DFT results

compound & space group & system & method & remark & result & measured \\
\hline
nickel germanide Ni2Ge & P63/mmc, hexagonal & pressure: 20 GPa & r2SCAN & - & near-Fermi-level density of states (DOS, window half-width ≈ 0.2 eV) 0.527 states/eV per atom & - \\
lead zirconium tin oxide Pb2ZrSnO6 & P4/mmm, tetragonal & - & HSE06@PBE & - & theoretical energy gap 3.61 eV & - \\
Hf3ZrC3N & Pmmm, orthorhombic & - & MACE-MPA-0 (machine-learned potential) & without LO-TO splitting & maximum zone-center phonon frequency (no LO-TO splitting) 645 1/cm & - \\
YCl3 & P63/m & at 1 GPa & PBEsol & - & mean atomic volume 22.4 Å^3/atom & YCl3 (C2/m) at ambient pressure: volume = 31.05 Å³/atom (diffraction) \\
L12 Ni3Pt & Pm-3m, cubic & - & LDA & - & formation energy -0.04 eV per atom & - \\
HfVCN & P3m1, trigonal & - & SevenNet-l3i5 (machine-learned potential) & - & formation energy -0.96 eV per atom & - \\
titanium chromium oxide TiCrO4 & Pmn21, orthorhombic & - & HSE06 & - & largest single-site spin moment (m_max) 1.736 μ_B & - \\
indium telluride InTe & - & 2D form, fixed InSe cell & HSE06@PBE & - & IP 5.10 eV & - \\
cubic NiO & - & - & PBE & not the ground state & net magnetic moment μ 0.99 μ_B/atom & - \\
Zn2PBr & - & sheet & HSE06@PBE & - & theoretical smallest direct gap 1.252 eV & - \\
TaNbN & P4/nmm & - & PBE & - & near-Fermi-level density of states (DOS, window half-width ≈ 0.2 eV) 0.544 states/eV per atom & - \\
yttrium aluminum nitride YAlN2 & R-3m, rhombohedral & - & PBEsol & without LO-TO splitting & maximum zone-center phonon frequency (no LO-TO splitting) 622 1/cm & - \\